Calculated properties

1. NbZr3O8 [Pmmm]: PBEsol bulk modulus B_0 262 GPa
2. WCrAlC [P6_3mc]: MACE-MPA-0 (machine-learned potential) shear modulus (VRH average) 106.3 GPa, Young's modulus (Voigt–Reuss–Hill average) 272.9 GPa, second-order elastic constant C11 333.7 GPa, second-order elastic constant C12 144.8 GPa, second-order elastic constant C13 139.8 GPa, second-order elastic constant C33 378.9 GPa
3. cubic BaTiO3 [Pm-3m], at 2 GPa: LDA electron effective mass m* 0.54 mₑ; vs experimental value: BaTiO3 (P4mm) at ambient pressure: electron mass = 6.5 m_e
4. PbZnTe2 [R3m]: r²SCAN electron effective mass m* 0.41 mₑ
5. As2SeTe2 [R-3m]: PBE+D3 (remark: doubtful: the gap is so narrow that the bands may be inverted) electron effective mass m* 0.07 mₑ
6. MnCo3PbGa3 [R3]: PBEsol theoretical bandgap 0.0 eV
7. TiNb [Cmmm]: LDA (VWN) density of states at the Fermi level 1.759 states/eV per atom, ⟨v_F⟩ 3.503 10⁵ m/s
8. TiTaSi4 [F222], +4.5% uniaxial strain along [100], other dimensions held: LAK density of states N(E) averaged over approximately E_F ± 0.2 eV 0.243 states/eV per atom
9. CaCdCo4O8 [F-43m], biaxially strained by +1% in the (001) plane: SevenNet-0 (machine-learned potential) E_strain 0.234 meV atom⁻¹, average in-plane stress (σ_xx + σ_yy)/2 (tensile > 0) 0.272 GPa
10. Sn2GeSiO8 [Pmmm], -1.6% uniaxial strain along [100]: rigid-ion Morse (force field) E_strain 3.160 meV atom⁻¹, longitudinal stress in uniaxial tension (+) or compression (−) -6.127 GPa
11. sinoite (Si2N2O): LDA theoretical minimum direct band gap 4.885 eV
12. LaIn3 [Pm-3m]: PBE Drude plasma energy ħω_p averaged over directions 5.633 eV, ⟨ρλ⟩ (orientational average) 12.20 10⁻¹⁶ Ω m²
13. SnGe3Si2N8 [Pm], +4.5% shear strain between [001] and [010]: PBE electron effective mass m* 0.29 mₑ
14. WNb2VO8 [Pm]: r²SCAN density of states N(E) averaged over approximately E_F ± 0.4 eV 0.379 states/eV per atom, spin polarisation near the Fermi level 29.41 %, maximum local spin moment 1.419 Bohr magnetons
15. HfWN [Cm]: PET-MAD-S 1.6 (machine-learned potential) ΔE_f -0.9 eV per atom
16. 4H-Ag [P6_3/mmc]: GFN1-xTB (tight binding) second-order elastic constant C44 23.34 GPa
17. HfPtSiP [P4/nmm]: PBEsol ΔE_f -0.7 eV per atom
18. ZrTi6N7 [C2/m]: GFN1-xTB (tight binding) shear modulus (VRH average) 112.7 GPa, Young's modulus (Voigt–Reuss–Hill average) 290.7 GPa, Poisson's ratio ν_H in the Hill approximation 0.289, isotropic aggregate V_P 7.888 km s⁻¹, aggregate shear-wave velocity V_S 4.294 km s⁻¹, elastic-constant Debye temperature T_D 679.5 K
19. SrCd2Sb2 [P-3m1]: PBEsol volume per atom 30 A^3/atom; vs experimental value: volume = 30.04 Å³/atom (diffraction)
20. Na3Fe3PtO8 [R-3m]: PBE (remark: not the ground state; doubtful: the cells may be in different spin or electronic states, so their differences needn't come from the stated change) volume per atom 12 A^3/atom
21. Fe3CoPd4Ni4 [Pmm2]: EAM (force field) shear modulus (VRH average) 49.82 GPa, Young's modulus (Voigt–Reuss–Hill average) 135.1 GPa, Poisson's ratio ν_H in the Hill approximation 0.356, isotropic aggregate V_P 4.787 km s⁻¹, aggregate shear-wave velocity V_S 2.264 km s⁻¹, elastic-constant Debye temperature T_D 325.7 K
22. HfWO5 [Pm], [001] axis strained uniaxially by -1.2%: r²SCAN longest center-to-vertex distance in the Hf coordination polyhedron 2.174 Å, ⟨ε_⊥⟩ 0.225 %
23. CuFeP [P-62m]: PBE magnetic moment 0.6 μB per atom
24. HgTe [F-43m], [001] axis strained uniaxially by +0.8%: PBEsol (remark: without LO-TO splitting) highest optical phonon frequency at Γ 110 cm-1; vs experimental value: HgTe (zinc blende, F-43m): highest zone-centre phonon = 116 cm⁻¹ (film, 1.5 K, resonant Raman scattering)